DFT results

Crystal; Symmetry; Case; Theory; Volume [A^3/atom]; experimental value
tetragonal WTiO₄; I-4m2, tetragonal; -; PBEsol+U; 11.0; -
monoclinic HfZr₂TiSi₄; Pm, monoclinic; -3% biaxial strain in the (001) plane; PET-OMAD-S (machine-learned potential); 15.8; -
alpha-Ti; P63/mmc; -0.5% biaxial strain in the (0001) plane; PBE; 17.2; unstrained Ti (P63/mmc): volume 17.66 Å³/atom (diffraction)
rock-salt ZrN; Fm-3m, cubic; +1% biaxial strain in the (001) plane; PBEsol; 12.0; unstrained ZrN (Fm-3m): volume 11.99 Å³/atom (diffraction)
triclinic SiPCl; P1, triclinic; +0.8% uniaxial strain along [001]; r2SCAN+D3(BJ); 26.4; -
orthorhombic Ge₂N₂O; Cmc2₁, orthorhombic; -; MACE-MPA-0 (machine-learned potential); 14.2; volume 13.68 Å³/atom (diffraction)
ScAl3O6; Cm; -; MACE-MPA-0 (machine-learned potential); 9.9; -
hexagonal NbTiAlC; P-6m2, hexagonal; -; PBEsol; 13.9; -